Calculated properties

tetragonal LiLaTe$_2$O$_8$ [#82] by PBEsol => E$_f$ -1.7 eV per atom
tetragonal Cu$_2$ZnSnSe$_4$ (copper zinc tin selenide) [#121], under uniaxial strain of -0.8% in the [100] direction by PET-MAD-S 1.6+D3(BJ) (machine-learned potential) => volume per atom 23 Å³/atom [measured: unstrained Cu2ZnSnSe4 (I-42m): volume 22.93 Å³/atom (diffraction)]
tetragonal ordered K$_3$OBr$_{0.5}$I$_{0.5}$ [#123] by r2SCAN (remark: doubtful: it includes the strain energy of another functional's geometry) => E$_f$ -1.5 eV per atom
orthorhombic Mn$_2$Co$_3$Ni$_3$ [#25] by PBE (remark: doubtful: it includes the strain energy of another functional's geometry) => E$_f$ 0.0 eV per atom
zinc-blende GaAs [F-43m] by TPSS => computed minimum vertical band gap 0.433 eV [measured: band gap 1.4 eV (cubic, 298 K)]
tetragonal CdNi$_2$O$_4$ [#141] by PBE+U => net magnetic moment μ 0.3 μB per atom
rhombohedral CuTlO$_2$ [#166], at 6 gigapascals by PET-OMat-S (machine-learned potential) => volume per atom 13 Å³/atom
magnesite (MgCO3) [R-3c], +3% biaxial strain in the (11-20) plane, other dimensions held by PBE => computed minimum vertical band gap 5.538 eV
LiPd2Sn [Fm-3m] by PBEsol => unit cell dimension a 6.253 Å, mass density 9.194 g/cc, nearest-neighbor distance averaged over all atoms 2.708 Å [measured: a = 6.264 Å (Heusler L21, 300 K, powder XRD)]
zinc-blende cadmium(II) telluride [#216] by WC => volume per atom 34 Å³/atom [measured: volume 34.01 Å³/atom (diffraction)]
tetragonal SnTiO$_4$ [#109] by MACE-MPA-0 (machine-learned potential) => E$_f$ -2.5 eV per atom
tetragonal Mn$_2$NiZn [#123], under uniaxial strain of -1% in the [100] direction by PET-OMat-S (machine-learned potential) => volume per atom 13 Å³/atom
tetragonal diplatinum silicide by PBE => volume per atom 16 Å³/atom [measured: volume 15.49 Å³/atom (diffraction)]
rock-salt zirconium(IV) carbide [#225] by LDA => elastic modulus C$_{44}$ 162.0 GPa, ν$_{VRH}$ 0.209, isotropic aggregate V$_P$ 8.414 km s⁻¹, shear sound speed (polycrystalline) 5.102 km s⁻¹, θ$_D$^el 724.9 K [measured: C44 159.3 GPa (rock salt, single crystal), Poisson's ratio 0.196, longitudinal speed of sound 8.24 km/s (298 K), Debye temperature 587 K (diffraction)]
orthorhombic Ba$_4$AlFeNb$_2$O$_{12}$ [#38], under uniaxial strain of +3% in the [010] direction by HSE06 => largest atomic spin magnetic moment 4.195 Bohr magnetons
trigonal TaMoS$_3$Se [#156], +2% (0001) biaxial strain by rev-vdW-DF2 => volume per atom 20 Å³/atom